First-principles data

- rhombohedral GeSb2Se4 (#160): HSE06 calculated band gap 0.5 eV
- rhombohedral CdPbTe2 (#166): r2SCAN+SOC calculated band gap 0.0 eV
- r-boron nitride (#160), sheet, thickness of 4 layers: rev-vdW-DF2 calculated band gap 4.0 eV; vs lab value: BN (R3m): optical gap = 6.15 eV (film, 1 layer, 4 K, deep-UV reflectance contrast)
- vacancy-ordered double perovskite cesium hexabromoplatinate (#225), (110)-oriented surface, thickness t = 11.7 Å: r2SCAN calculated band gap 1.6 eV; vs lab value: bulk Cs2PtBr6 (Fm-3m): optical gap = 1.88 eV (powder)
- ThRu2Ge2 (I4/mmm), (100) surface, 8.5 Å film: LDA calculated band gap 0.0 eV
- ordered TiSi0.5Ge0.5, (010) film, approximately 7 Å thick, indexed in the ordered unit cell, with Pt on the outermost Ge sites: rev-vdW-DF2 calculated band gap 0.0 eV
- CaH2O2 (P-3m1): revPBE+D3(BJ) calculated band gap 4.6 eV
- rhombohedral AuSbTe2 (#160), (11-20)-oriented surface, thickness t = 4.1 Å: RPBE (remark: doubtful: the gap is so narrow that the bands may be crossed or inverted) calculated band gap 0.1 eV